Computed values

Compound & Space group & System & Theory & Remark & Average volume per atom [Å3/atom] & experiment \\
\hline
thallium manganese tin fluoride (Tl4MnSnF12) & R-3m & (0001) biaxial strain, ε = -1% & MACE-MPA-0 (machine-learned potential) & - & 19.7 & - \\
Zn4N2Se & Cmcm & - & PET-OMat-S (machine-learned potential) & - & 13.5 & - \\
barium palladium germanide (BaPd3Ge) & Imma & - & DFT-PBEsol & - & 21.2 & - \\
C2H6Zn & P2_1/c & - & DFT (LDA) & - & 8.3 & - \\
La2Pd4GeSb3 & P-4m2 & - & DFT-r2SCAN & - & 22.1 & - \\
tantalum hafnium carbide (TaHf2C2) & R-3m & - & DFT-PBEsol & - & 13.8 & - \\
calcium iron bismuth oxide (Ca2FeBiO6) & C2/m & - & DFT-PBEsol & not the ground state; doubtful & 12.4 & - \\
calcium cadmium titanium oxide (CaCdTi4O8) & Amm2 & - & MACE-MPA-0 (machine-learned potential) & - & 11.2 & - \\
lanthanum yttrium antimonide (La5Y3Sb8) & R-3m & (0001) biaxial strain, ε = +0.75% & DFT-PBEsol & - & 31.9 & - \\
Al6C3N2 & R-3m & - & DFT-PBEsol & - & 11.2 & volume 11.08 Å³/atom (diffraction) \\
barium tantalum sulfide (BaTa2S6) & C2/m & (100) biaxial strain, ε = +2% & DFT-HSE06 & - & 27.7 & - \\
C2H6Cl5SeTa & Cmc2_1 & (001) biaxial strain, ε = +1% & HSE06+D3 & - & 18.2 & - \\
ordered Mg0.25Hg0.75S & P-43m & - & MACE-MPA-0 (machine-learned potential) & - & 26.1 & - \\
Sn4SSeTe2 & Cmmm & at 4 GPa & PET-MAD-S 1.6 (machine-learned potential) & - & 27.3 & - \\
Cd6SSeTe4 & Cm & - & DFT-PBEsol & - & 31.9 & - \\
CO2 & P42/mnm & started as P42/mnm & MACE-MPA-0+D3(BJ) (machine-learned potential) & doubtful: it relaxed to a cell whose proportions differ from the given one's by over 8% & 17.1 & CO2 (Pa-3): volume 14.82 Å³/atom (150 K, diffraction) \\